LDA predicts that CuFTeZn (space group No. 129) has an atomic volume of 15.2 A^3/atom.
PBEsol predicts that Pb5SSe3Te (space group I4mm) (remark: doubtful: the gap is so narrow that the bands may be inverted) has a reciprocal of the direction-averaged inverse hole effective mass of 0.170 m₀.
PBEsol gives BaPb3Te4 (space group Cmmm) a Debye temperature ΘD from the average sound velocity of 171.0 K.
LDA gives NaIrSeS (space group Cm) a calculated VBM–CBM gap of 0.70 eV.
PBEsol gives MgZnTl2F6 (space group Fm-3m) a polycrystalline shear wave velocity of 2.150 km s⁻¹ and a Debye temperature ΘD from the average sound velocity of 299.0 K.
PBEsol gives Cu2S4SnZn (space group No. 82) (uniaxial [001] strain of +3%) (remark: without LO-TO splitting) a highest phonon wavenumber at q = 0 (without LO–TO splitting) of 337 cm⁻¹. Measurements on unstrained Cu2S4SnZn (I-4) find a highest zone-centre phonon of 352 cm⁻¹ (single crystal, polarised Raman scattering).
PBEsol gives GeIn2S (space group No. 166) (remark: without LO-TO splitting) a highest phonon wavenumber at q = 0 (without LO–TO splitting) of 161 cm⁻¹.
WC predicts that CdO4Zn3 (space group No. 166) has a formation enthalpy of -1.51 eV atom⁻¹.
LDA gives Sc2Ir3Zn (space group P-3m1) an atomic volume of 14.8 A^3/atom.
r2SCAN+D3(BJ) gives AlS (space group R-3m) (remark: without LO-TO splitting) a highest phonon wavenumber at q = 0 (without LO–TO splitting) of 506 cm⁻¹.
PBEsol0+SOC gives Ga5P2As2Sb (space group R3m) (+1% biaxial strain in the (10-10) plane, other dimensions held) a calculated VBM–CBM gap of 0.88 eV.
PBEsol+D3 gives Cd2MgS2Te (space group No. 156) a calculated VBM–CBM gap of 0.23 eV.
PBEsol gives Mg2ScPb (space group P4/mmm) (remark: without LO-TO splitting) a highest phonon wavenumber at q = 0 (without LO–TO splitting) of 254 cm⁻¹.
PBEsol gives LuN2V (space group No. 194) a frequency of the lowest Γ-point optical mode (negative values denote imaginary frequencies) of 81.10 cm⁻¹.
HSE06 gives MoSi2-type PdTi2 (-2.25% strain along the [100] axis, no transverse cell relaxation) (remark: without LO-TO splitting) a highest phonon wavenumber at q = 0 (without LO–TO splitting) of 339 cm⁻¹.
HSE06 predicts that Cr3Si-type Mo3Sn (biaxial ε∥ = -3%, (001) plane) has an atomic volume of 15.6 A^3/atom.
PET-OMat-S (machine-learned potential) predicts that Pb2SSe2Sn2Te (space group No. 25) has a formation enthalpy of -0.44 eV atom⁻¹.
PBEsol gives MgPtH4 (space group Immm) an atomic volume of 9.5 A^3/atom.
LDA gives Cl4Cu2Zn (space group No. 111) a bulk modulus B0 of 37 GPa.
PBEsol gives B2LaRhRu2 (space group No. 65) a density of states N(E) averaged over approximately EF ± 0.2 eV of 0.491 states/eV per atom, a Hill shear modulus of 109.6 GPa, a VRH-averaged elastic modulus E of 283.0 GPa, an intraband plasma frequency ωp (isotropic average) of 4.220 eV, a direction-averaged ρλ of 12.85 10⁻¹⁶ Ω m² and a ν (Hill average) of 0.291.
r2SCAN gives Rb4SeTe (space group No. 166) (biaxial ε∥ = -2.4%, (11-20) plane) a cell parameter along the c axis of 28.07 Å, a mass density of 3.264 g/cm³, a mean nearest-neighbour distance of 3.465 Å, a smallest first-neighbour distance of selenium of 3.411 Å, a longest Se–X distance (X = first-shell neighbor) of 3.571 Å and an ε⊥ (normal to the (11-20) plane) of 2.340 %.
PBEsol gives Hf3N2S2Sc (space group No. 156) (remark: without LO-TO splitting) a highest phonon wavenumber at q = 0 (without LO–TO splitting) of 558 cm⁻¹.
MVS gives AgLaMgP2 (space group No. 156) (lattice parameters set to MgLaAuP2 values) a calculated VBM–CBM gap of 1.07 eV.
PET-OMat-S+D3(BJ) (machine-learned potential) predicts that chalcopyrite-type CuN2P has an atomic volume of 9.5 A^3/atom.